Computed values

compound	space group	theory	compression modulus [GPa]	lab value
Ag₂NbO₆Ta	R3	MACE-MPA-0 (machine-learned potential)	80	-
AsBInP	R3m	PET-OMat-S (machine-learned potential)	73	-
MoB2	P63/mmc	r²SCAN	294	MoB2 (R-3m): bulk modulus 314 GPa (powder, synchrotron XRD in diamond anvil cell to 24.1 GPa)
simple cubic Bi	Pm3̄m	PET-MAD-S 1.6 (machine-learned potential)	47	Bi (I, R-3m): bulk modulus 31.5 GPa
AgAuPd₂	C2/m	vdW-DF-cx	164	-
anatase-type O₂Zr	-	GGA-PBEsol	184	O2Zr (phase not stated): bulk modulus 212 GPa
Bi₂CaMg₂	P3̄m1	r2SCAN+D4	40	bulk modulus 37 GPa (synchrotron XRD in a diamond anvil cell)
cubic perovskite MoO₃Pb	-	r²SCAN	206	-